Computed values

PBEsol run on MoZrS4 (Cmmm) finished: V/N = 20.3 Å³ per atom
SevenNet-0 (machine-learned potential) run on B2 NiSi (Pm-3m) finished: formation energy = -0.33 eV per atom [experiment: NiSi (Pnma): formation enthalpy -86.3 kJ/mol]